Th6Cd7 (Pbam): calculated and measured properties

Volume. Calculations give 26.57 Å³/atom with r2SCAN. Experiment gives 27.00 Å³/atom (diffraction).